First-principles data

purple plague (AuAl2), -1.2% biaxial strain in the (001) plane by DFT-HSE06 -> cell volume per atom 18.0 Å³ per atom; vs lab value: unstrained AuAl2 (Fm-3m): volume 18.00 Å³/atom (diffraction)
Cd3HgS3Te (space group R3m) by r²SCAN+rVV10 -> hole effective mass mh* harmonically averaged over directions 0.238 m0
Pb2SSe (space group R-3m) by DFT-PBEsol -> calculated band gap 0.17 eV; vs lab value: PbS0.5Se0.5 (alloy, Fm-3m): band gap 0.33 eV (300 K)
YScNb2Ge2 (space group P4mm) by DFT-PBEsol -> formation energy per atom -0.68 eV/atom
Sr2V2O7 (space group C2/m) by DFT-r2SCAN (remark: without LO-TO splitting) -> ω_max(Γ) 921 cm^-1
Mg2ScTaO6 (space group R3), +0.75% biaxial strain in the (0001) plane by DFT-HSE06 -> calculated band gap 6.11 eV
MgTiIrIn (space group F-43m) by SCAN+rVV10 -> cell volume per atom 16.1 Å³ per atom
Ag2Br3Cl (space group Pm) by PBEsol+D3(BJ) -> D(E) averaged from about 0.2 eV below to about 0.2 eV above EF 0.697 states/eV per atom
Sc4GeSe2S (space group P2/m) by optB88-vdW -> D(E) averaged from about 0.2 eV below to about 0.2 eV above EF 0.436 states/eV per atom
MgYPd4 (space group F-43m) by DFT-PBEsol (remark: without LO-TO splitting) -> ω_max(Γ) 299 cm^-1
TiAg3 (space group P6_3/mmc), +2% biaxial strain in the (0001) plane by DFT-PBEsol -> (0001) out-of-plane strain -1.494 %
Li2CdSiSe4 (space group I-4), -2.4% uniaxial strain along [100] by DFT-HSE06 -> calculated band gap 3.43 eV
In2O3 (space group P63/mmc) by DFT (LDA) (remark: without LO-TO splitting) -> ω_max(Γ) 621 cm^-1; vs lab value: In2O3 (cubic bixbyite, Ia-3): highest zone-centre phonon 628 cm⁻¹ (powder, 300 K, Raman scattering)
AgTi (space group Cmme), on the lattice of MgTi by DFT-r2SCAN -> mean NN distance 2.841 Å, mean Ag-site bond distance (CN = 12) 3.111 Å
BaFe2C2 (space group I4/mmm) by DFT-PBEsol -> second-order elastic constant C33 178.2 GPa, second-order elastic constant C44 37.09 GPa, Poisson's ratio from the Hill-averaged bulk and shear moduli 0.272, isotropic aggregate VP 5.774 km s⁻¹, S-wave velocity of the polycrystalline material 3.231 km s⁻¹, Debye temperature from elastic wave velocities 450.2 K
LaYO3 (space group P63/mmc) by r²SCAN+rVV10 -> cell volume per atom 16.6 Å³ per atom
Ti2TaMoNb2C6 (space group C2), -1% biaxial strain in the (001) plane by DFT-PBEsol -> cell volume per atom 10.3 Å³ per atom
AgCuF6 (space group P312) by PET-OMat-S (machine-learned potential) -> cell volume per atom 12.7 Å³ per atom
SiC (space group P-6m2), -0.5% uniaxial strain along [11-20] by vdW-DF3-opt1 -> cell volume per atom 13.6 Å³ per atom; vs lab value: unstrained SiC (R3m): volume 10.35 Å³/atom (diffraction)
Cs4TlI4Cl (space group I4) by r²SCAN+SOC -> mixing enthalpy with respect to I4 Cs4TlCl5 and I4 Cs4TlI5 3.032 meV atom⁻¹
HfZr2Pd (space group P4/mmm) by DFT-r2SCAN -> density 9.482 g cm⁻³, mean NN distance 2.950 Å, a 3.280 Å, c 7.608 Å, mean Pd-site bond distance (CN = 12) 3.025 Å
LaAg4Zn (space group Cmmm) by DFT-PBEsol -> calculated band gap 0.00 eV
Ga2S2Se (space group Imm2) by DFT-HSE06 (remark: doubtful: it includes the strain energy of another functional's geometry) -> formation energy per atom -0.73 eV/atom
VInF3 (space group Pm-3m) by PET-OMat-S (machine-learned potential) -> cell volume per atom 15.6 Å³ per atom